First-principles data

| compound | symmetry | case | theory | remark | result | observed |
|---|---|---|---|---|---|---|
| L10 NiCu | - | - | r²SCAN | doubtful: it includes the strain energy of another functional's geometry | ΔH$_f$ 0.08 eV per atom | - |
| YInO3 | R3c | - | r2SCAN+rVV10 | doubtful: it includes the strain energy of another functional's geometry | ΔH$_f$ -2.92 eV per atom | - |
| Au | R-3m | - | PBEsol | without LO-TO splitting | highest optical phonon frequency at Γ 128 1/cm | - |
| MnCoPdNi | Pmm2 | - | MACE-MPA-0 (machine-learned potential) | - | volume per atom 12.9 Å³ per atom | - |
| GeSn$_2$N$_4$ | P2$_1$/m, no. 11 | +3% uniaxial strain along [001] | r²SCAN | - | unit-cell parameter a 8.504 Å; b 3.300 Å; cell length c 8.873 Å; theoretical density 5.657 g/cm³; nearest-neighbor distance averaged over all atoms 1.926 Å; minimum first-shell distance around N 1.835 Å | - |
| ScGaZnO4 | R3m | - | PBEsol | - | theoretical band gap E$_g$ 2.35 eV | - |
| GaB3N2P2 | P3m1 | - | LDA | - | volume per atom 13.3 Å³ per atom | - |
| Sn2Si3Ge5 | Cm | +1.2% biaxial strain in the (100) plane | PBEsol | - | ΔE vs. the undeformed cell 2.954 meV/atom; direction-averaged in-plane stress σ$_{ip}$ (positive for tension) 1.688 GPa | - |
| CdSnZnO$_3$ | P4mm, no. 99 | - | MACE-MPA-0 (machine-learned potential) | doubtful: it includes the strain energy of another functional's geometry | ΔH$_f$ -1.12 eV per atom | - |
| CuCoAl$_2$ | P4/mmm, no. 123 | - | revPBE | - | bulk modulus B 143 GPa | - |
| Tl2Ga2SSe3 | P3m1 | - | rev-vdW-DF2 | doubtful: the gap is so narrow that the bands may be crossed or inverted | theoretical band gap E$_g$ 0.08 eV | - |
| AgCrSe$_2$ | R3m, no. 160 | +1% biaxial strain in the (0001) plane, other dimensions held | PBE | - | net magnetic moment μ 0.75 μ_B/atom | unstrained AgCrSe2 (hexagonal delafossite-type, polar R3m): saturation moment per atom 0.7 μB (single crystal, in a saturating field, pulsed-field magnetization) |
| SnCd$_2$Se$_2$Te | Immm, no. 71 | - | MACE-MPA-0 (machine-learned potential) | without LO-TO splitting | highest optical phonon frequency at Γ 131 1/cm | - |
| C40 VSi$_2$ | - | -1.6% uniaxial strain along [11-20] | SevenNet-0 (machine-learned potential) | - | volume per atom 12.7 Å³ per atom | unstrained VSi2 (P6422): volume 12.82 Å³/atom (diffraction) |
| Hg$_4$TeSe$_3$ | P$\bar{4}$3m, no. 215 | +3% biaxial strain in the (001) plane | Stillinger-Weber (force field) | - | volume per atom 30.1 Å³ per atom | - |
| Ga5P2As3 | R3m | - | GFN1-xTB (tight binding) | - | volume per atom 23.3 Å³ per atom | - |